Measurements on P (Cmce) find a volume of 19.03 Å³/atom (293 K, diffraction). According to r2SCAN+D3(BJ), P (P2/m) has an average volume per atom of 19.9 Å³/atom.

At the PET-OMat-S (machine-learned potential) level, Y2O2Te (I4/mmm) (under biaxial strain of +2% in the (110) plane) shows an average volume per atom of 19.9 Å³/atom.

At the r²SCAN level, In3PAsSb (Pm) shows an average volume per atom of 29.6 Å³/atom.

As measured, unstrained Cu (Fm-3m) has a volume of 11.50 Å³/atom (diffraction). At the MACE-MPA-0 (machine-learned potential) level, hcp Cu (P63/mmc) (+3% biaxial strain in the (0001) plane) shows an average volume per atom of 12.5 Å³/atom.

According to r²SCAN, PbZnSTe (R3m) (under an applied pressure of 0.5 GPa) has an average volume per atom of 25.3 Å³/atom.

At the r²SCAN level, Mg4TiSnO8 (P-1) shows an average volume per atom of 12.1 Å³/atom.

According to PBEsol, Hf3Mo2C2N3 (R3m) (under an applied pressure of 7.5 GPa) has an average volume per atom of 10.8 Å³/atom.

At the HSE06 level, Pd2PtC2 (C2) shows an average volume per atom of 12.3 Å³/atom.